- chalcopyrite In₀.₅Ga₀.₅P (I4̄2d), (110)-oriented surface, film thickness 4.0 Å: vdW-DF2 ionization potential (IP) 5.62 eV
- barium chloride, (001) slab, ≈9 Å thick, Cl → Br substitution at the outermost Cl sites: optB88-vdW ionization potential (IP) 7.04 eV
- ordered SrZr₀.₅Ti₀.₅O₃ (I4/m), (100)-oriented surface, film thickness 8.5 Å: GGA-PBE ionization potential (IP) 5.95 eV
- tetragonal hafnium oxide, (100)-oriented surface, film thickness 7.2 Å: GGA-PBE ionization potential (IP) 5.91 eV
- 2H-tin disulfide, 2D sheet, 2-layer stack: optB88-vdW ionization potential (IP) 6.88 eV; vs measured: SnS2 (P-3m1): ionisation energy = 6.44 eV (single crystal, 300 K, slight surface contamination, possible band bending, XPS)
- C1 O4 Si1, (010) slab, around 8 Å in thickness, indices relative to the ordered structure's axes: HSE06 ionization potential (IP) 9.92 eV
- As1 Ga3 P2 (P3m1), (112̄0)-oriented surface, film thickness 7.7 Å: MS2 ionization potential (IP) 5.43 eV
- wurtzite cadmium selenide, (101̄0)-oriented surface, film thickness 7.4 Å: HSEsol ionization potential (IP) 6.22 eV; vs measured: CdSe (P63mc): ionisation energy = 6.62 eV (photoemission)
- ordered Ga₀.₅Al₀.₅As₀.₅P₀.₅ (Cm), (010)-oriented surface, film thickness 5.9 Å: GGA-PBE ionization potential (IP) 5.37 eV
- ordered In₀.₅Al₀.₅N, (112̄0) slab, around 8 Å in thickness, indices relative to the ordered structure's axes: GGA-PBE ionization potential (IP) 5.15 eV
- GaTeCl, Sn substituting for Ga in a sheet, 1 in 12: AM05 ionization potential (IP) 5.33 eV
- Al3PAs2 (P3m1), (11-20) surface, 5.9 Å film: vdW-DF-cx ionization potential (IP) 5.30 eV
- ordered HfSe₁.₅S₁.₅ (Pm), 2D sheet, 2-layer stack: r2SCAN+D3(BJ) (remark: doubtful) ionization potential (IP) 5.93 eV
- tantalum pentoxide (Cmmm), (010)-oriented surface, film thickness 19.7 Å: r²SCAN ionization potential (IP) 5.90 eV
- gamma-tellurium dioxide, (001)-oriented surface, film thickness 13.2 Å: HSE06@PBE ionization potential (IP) 7.82 eV
- ZnS, (10-10) film, about 13 Å thick, with Te for the outermost S: GGA-PBE ionization potential (IP) 4.44 eV
- cubic magnesium silicide, (110)-oriented surface, film thickness 11.2 Å: SCAN ionization potential (IP) 4.09 eV
- ordered Cd₀.₅Zn₀.₅S₀.₅Se₀.₅ (P3m1), (112̄0)-oriented surface, film thickness 4.1 Å: GGA-PBE ionization potential (IP) 6.13 eV
- Be1 Se2 Zn1 (P3m1), (112̄0)-oriented surface, film thickness 5.8 Å: GGA-PBE ionization potential (IP) 6.00 eV
- GeSiO4 (C2221), (110) surface, 5.0 Å film: GGA-PBEsol ionization potential (IP) 8.48 eV
- Lu4S5O (C2), (100) surface, 9.8 Å film: GGA-PBEsol ionization potential (IP) 5.63 eV
- cadmium chloride (Pnnm), (001)-oriented surface, film thickness 3.9 Å: HSE06 ionization potential (IP) 8.82 eV
- alpha-mercurous molybdate (C2/c), 2D sheet, 2-layer stack: r²SCAN ionization potential (IP) 7.06 eV
- ordered Sb₂S₁.₅Te₁.₅ (C2/m), (010)-oriented surface, film thickness 6.1 Å: revPBE ionization potential (IP) 4.30 eV